Computed values

revPBE0+SOC run on CdZnSn2SbP3 [P1], at 8 GPa finished: theoretical Eg = 1.84 eV
rev-vdW-DF2 run on Sc3Ru2Al [P4/mmm, No. 123] finished: mean density of states in a window of roughly ±0.2 eV centred on EF = 0.521 states/eV per atom
GGA-PBEsol run on FrOsF6 [R-3, No. 148] finished: magnetic moment = 0.38 μB/atom
HISS run on Li3SbS4 [P-43m, No. 215], +1% biaxial strain in (001), no Poisson relaxation finished: theoretical Eg = 2.77 eV
PBEsol on HSE06 bands + spin-orbit coupling run on 4H-SnS2, (0001) biaxial strain, ε = +1.5% finished: isotropic average of the electron mobility at T = 300 K = 82.38 cm2/V·s, electron mobility at 300 K averaged over directions in the strained plane = 89.25 cm2/V·s, 300 K electron mobility, perpendicular to the plane of strain = 68.63 cm2/V·s, hole mobility μh at 300 K (averaged over directions) = 10.57 cm2/V·s, mean μp within the strained plane at T = 300 K = 2.384 cm2/V·s, μh,⊥ (⊥ to strained plane, T = 300 K) = 26.95 cm2/V·s [measured: unstrained SnS2 (P-3m1): electron mobility 51.5 cm²/(V s) (295 K, Hall mobility, highest value in a review's table)]
GGA-PBEsol run on Sc4HfTiIn6 [I4/mmm, No. 139], +2.25% biaxial strain in (001), no Poisson relaxation (remark: without LO-TO splitting) finished: top zone-centre optical mode = 232 cm-1
r²SCAN run on Sc2RuMg2 [I4/mmm, No. 139] finished: lowest optical-branch frequency at the BZ center (negative for an imaginary mode) = 123.9 cm-1
r²SCAN run on BiAuTe2 [R-3m, No. 166] finished: V/N = 39.3 Å^3/atom